DFT results

Formula; Symmetry; System; expt.; Functional; Remark; Result
Ti₆ZrHfN₈; Amm2; -; -; SevenNet-0 (machine-learned potential); -; "transverse speed of sound in a polycrystal 4.287 km/s; elastic Debye temperature 655.8 K"
SnGe₇C₄; P3m1; phosphorus atom occupying a carbon lattice site (site 3 of 4), 8.33% P; -; PBEsol; -; "lattice constant a 3.571 Å; mean distance from the doped site to its 4 nearest neighbours 2.480 Å; change in volume per atom 3.577 %"
CaC₂-I(110) surface; I4/mmm; 13.5 Å film; -; LAK; doubtful: it includes the strain energy of another functional's geometry; surface energy 0.47 J/m2
anatase TiO₂; -; -; volume 11.36 Å³/atom (diffraction); rigid-ion Morse (force field); -; volume 11.4 Å³/atom
GeSiO₄(110) surface; C222₁; 10.0 Å film; -; r2SCAN; -; surface energy 1.26 J/m2
ZnCoTe₂; P-4m2; neutral cobalt self-interstitial, under +3% of biaxial strain in the (001) plane, 32-atom cell, from the pure elements; -; PBEsol; -; formation energy 1.04 eV
YN; -; (001)-oriented film, about 15 Å thick; -; PBE0@PBE; -; electron affinity 2.44 eV
Nowotny–Juza ZnLiP; -; -; volume 16.08 Å³/atom (diffraction); PBE; -; volume 15.8 Å³/atom